Sr4SeTe3 [Cmmm] (on the lattice of Ba4SeTe3) was studied in HSE06 (remark: without LO-TO splitting), where its highest-frequency Γ mode without LO–TO splitting equals 134 cm-1. Within r²SCAN+D3(BJ), sodium alanate [Cmcm] (on the lattice of NaGaH4) (remark: without LO-TO splitting) is found to have a highest-frequency Γ mode without LO–TO splitting of 1887 cm-1. In the lab, unstrained NaAlH4 (I41/a) shows a highest zone-centre phonon of 1762 cm⁻¹ (Raman). MnLaGe [P4/nmm] was studied in PBEsol (remark: without LO-TO splitting), where its highest-frequency Γ mode without LO–TO splitting equals 252 cm-1. Within PET-OMat-S (machine-learned potential), Li2AgPS4 [I-42m] (+6.75% shear strain between [100] and [001]) (remark: without LO-TO splitting) is found to have a highest-frequency Γ mode without LO–TO splitting of 511 cm-1. HgCdSeTe [Pm] (+0.8% uniaxial strain along [001]) was studied in PBEsol (remark: without LO-TO splitting), where its highest-frequency Γ mode without LO–TO splitting equals 170 cm-1. CsRb2InBr4 [P2/m] (+3.6% uniaxial strain along [010]) was studied in PBEsol (remark: without LO-TO splitting), where its highest-frequency Γ mode without LO–TO splitting equals 102 cm-1. Within MACE-MPA-0 (machine-learned potential), PdV5 [Cmmm] (at 4.5 GPa) (remark: without LO-TO splitting) is found to have a highest-frequency Γ mode without LO–TO splitting of 260 cm-1. Within PBEsol, PtAuNi2Si2 [P3m1] (remark: without LO-TO splitting) is found to have a highest-frequency Γ mode without LO–TO splitting of 394 cm-1. TiSi2C3 [P3m1] was studied in PET-OMat-S (machine-learned potential) (remark: without LO-TO splitting), where its highest-frequency Γ mode without LO–TO splitting equals 793 cm-1. PbGa2PdCa [I4mm] was studied in HSE03 (remark: without LO-TO splitting), where its highest-frequency Γ mode without LO–TO splitting equals 179 cm-1. Al4NPAs2 [P-42m] (+1% biaxial strain in the (001) plane) was studied in HSE06 (remark: without LO-TO splitting), where its highest-frequency Γ mode without LO–TO splitting equals 502 cm-1. CuRh [I41/amd] was studied in SevenNet-l3i5 (machine-learned potential) (remark: without LO-TO splitting), where its highest-frequency Γ mode without LO–TO splitting equals 191 cm-1. Within HSEsol, manganese diantimonide [I4/mcm] (remark: without LO-TO splitting) is found to have a highest-frequency Γ mode without LO–TO splitting of 201 cm-1. Within r2SCAN, Al2AgO3Cl [Cm] (remark: without LO-TO splitting) is found to have a highest-frequency Γ mode without LO–TO splitting of 888 cm-1. Cd4MgSeTe4 [R3m] was studied in PBEsol (remark: without LO-TO splitting), where its highest-frequency Γ mode without LO–TO splitting equals 266 cm-1. Within PBEsol, Li2SiSSe2 [Cmc21] (remark: without LO-TO splitting) is found to have a highest-frequency Γ mode without LO–TO splitting of 471 cm-1.